Simulation summary

Compound	Symmetry	System	Theory	Average volume per atom [A^3/atom]	experimental value
B1 barium oxide	-	-	PBE	21.6	-
bismuth telluride	R3̄m	(0001) in-plane biaxial strain of +1%	PBE+D3(BJ)	33.7	unstrained Bi2Te3 (R-3m): volume = 33.87 Å³/atom (diffraction)
HfZr3O8	P-4m2	+0.8% biaxial strain in the (001) plane	PBE	11.6	-
Cd2Mn2SeTe3	P3m1	+1% uniaxial strain along [1-100]	PBE	25.6	-
Ti₃Ag	Pm3̄m	-	LDA	15.9	Ti3Ag (P4/mmm): volume = 17.31 Å³/atom (diffraction)
Ti₃C₂Si MAX phase	-	-	LDA	11.5	volume = 11.89 Å³/atom (diffraction)
4H-SnS2	P63mc	-	PET-OMAD-S+D3(BJ) (machine-learned potential)	21.1	-
B₂AsSb	P4̄m2	(001) in-plane biaxial strain of -1%	MACE-MPA-0+D3(BJ) (machine-learned potential)	15.5	-